{"formula": "Zr3CSb", "sg": "Cmcm", "xc": "r2SCAN", "volume [Å³ per atom]": 18.8}
{"formula": "O1 S1 Zn2", "sg": "I-42d, No. 122", "xc": "r²SCANh", "volume [Å³ per atom]": 15.2}
{"formula": "Be3 Te4 Zn1", "sg": "I-42m, No. 121", "xc": "r²SCAN+rVV10", "volume [Å³ per atom]": 23.7}
{"formula": "Br1 Gd3 O8 Si2", "sg": "Ima2, No. 46", "xc": "r2SCAN", "volume [Å³ per atom]": 14.2}
{"formula": "Co2 Nb3 Si1", "sg": "Fd-3m, No. 227", "xc": "r2SCAN", "volume [Å³ per atom]": 14.4}
{"formula": "Co6 Ge1 Mn5", "sg": "P-3m1, No. 164", "xc": "r2SCAN", "volume [Å³ per atom]": 11.5}
{"formula": "Br2 Nb1 Se2", "sg": "P-1, No. 2", "xc": "r²SCAN+rVV10", "volume [Å³ per atom]": 26.1, "measured": "volume = 26.08 Å³/atom (293 K, diffraction)"}
{"formula": "HfTa63N64", "sg": "Fm-3m", "case": "no spin", "xc": "r2SCAN", "volume [Å³ per atom]": 10.7}